r2SCAN meta-GGA run on Ba2CuFeO3S (P4/nmm), -2.4% biaxial strain in the (100) plane finished: reflectance at 589 nm = 20.33 %, refractive index at 589 nm = 2.636, extinction coefficient at 589 nm = 0.115, refractive index at 193 nm = 2.041, extinction coefficient at 193 nm = 0.980
HSE06 hybrid DFT run on Zr10PdPt (C2/m) finished: density of states within about 0.4 eV of the Fermi level = 0.881 states/eV per atom
vdW-DF2 run on PtTaS2Te2 (P3m1) finished: formation energy = -0.47 eV per atom
r2SCAN meta-GGA run on Fe6MnGe (P4/mmm) finished: calculated band gap = 0.00 eV
PBE0 run on MgZnGa2Al2O8 (Imm2), (001)-plane biaxial strain: -1% finished: calculated smallest direct gap = 6.227 eV, median energy of the optical transitions = 14.26 eV
DFT-LDA run on B2 TiRu (Pm-3m) (remark: without LO-TO splitting) finished: highest zone-center phonon frequency = 233 cm⁻¹
r2SCAN meta-GGA run on MnRh2Al (P4/mmm) finished: formation energy = -0.84 eV per atom
GW (G₀W₀@HSE06) run on rhombohedral perovskite BiAlO3, (10-10)-plane biaxial strain: +2% finished: calculated smallest direct gap = 4.410 eV
WC run on Rb3N (Pm-3m) finished: density of states within about 0.2 eV of the Fermi level = 1.395 states/eV per atom, mean Fermi velocity = 1.767 10⁵ m/s, shear modulus (Hill average) = 4.78 GPa, elastic constant C12 = 7.89 GPa, elastic constant C44 = 4.45 GPa
DFT (PBEsol) run on Li2AlH5 (P4/mmm) finished: mean electron effective mass = 0.66 electron masses
r2SCAN+D3(BJ) run on HP1-silicon(IV) sulfide (P2_1/c), -1.2% [001] uniaxial strain finished: hole mass (harmonic mean over directions) = 1.417 m_e, energy relative to the unstrained cell = 0.612 meV/atom, uniaxial stress, positive in tension = -0.672 GPa
DFT-LDA run on Bi3Se4 (R-3m) finished: density of states within about 0.2 eV of the Fermi level = 0.385 states/eV per atom
SevenNet-l3i5+D3(BJ) (machine-learned potential) run on Ca2NbN3 (C2/c), -3% biaxial strain in the (010) plane finished: energy relative to the unstrained cell = 13.26 meV/atom, mean in-plane stress, positive in tension = -4.581 GPa
SOGGA11 run on magnesium boronitride (P4/mmm), (100)-plane biaxial strain: -0.75% finished: lowest optical phonon at the zone centre (negative if imaginary) = 139.3 cm⁻¹
DFT (PBEsol) run on MnCoZrSi2 (I-4m2) finished: lattice constant a = 3.732 Å, lattice constant c = 9.765 Å, density = 6.380 g/cm³, mean distance to the nearest neighbour = 2.384 Å
DFT (PBEsol) run on TaNb2CN2 (P-3m1) finished: calculated band gap = 0.00 eV
PET-OMat-S (machine-learned potential) run on weberite-type La3NbO7 (Pnma) finished: volume = 15.5 Å³ per atom [expt.: volume 14.94 Å³/atom (diffraction)]
DFT (PBEsol) run on LaCuO2 (P6_3/mmc) (remark: doubtful) finished: hole mass (harmonic mean over directions) = 1.969 m_e
r2SCANh run on spinel nickel orthogermanate finished: net magnetic moment = 0.57 μB per atom
DFT (PBEsol) run on IrCuAl6 (P-6m2) finished: calculated band gap = 0.00 eV
PET-OMAD-S (machine-learned potential) run on Mg2Al2S2Se3 (P-3m1) (remark: doubtful: it includes the strain energy of another functional's geometry) finished: formation energy = -1.12 eV per atom
r2SCAN+D3(BJ) run on stannic sulfide (R-3m), external pressure of 1 GPa finished: lattice constant a = 3.645 Å, lattice constant c = 52.18 Å, density = 4.550 g/cm³, mean distance to the nearest neighbour = 2.562 Å, shortest distance from S to its first shell of neighbours = 2.562 Å, longest distance from S to its first shell of neighbours = 2.563 Å [expt.: SnS2 (P-3m1) at ambient pressure: density 4.5 g/cm³ (288 to 298 K); SnS2 (rhombohedral R-3m) at ambient pressure: a = 3.64, c = 53 Å]
r2SCAN+D3(BJ) run on NaNbS2 (P-6m2), (0001)-plane biaxial strain: -1% finished: volume = 17.3 Å³ per atom [expt.: unstrained NaNbS2 (P63/mmc): volume 17.81 Å³/atom (diffraction)]
PBEsol+DMFT run on Ba3NbO5 (Immm) finished: largest lasting moment of a d shell in the paramagnet = 0.410 μB, largest instantaneous moment of a d shell = 1.440 μB, mass enhancement of the quasiparticles = 1.396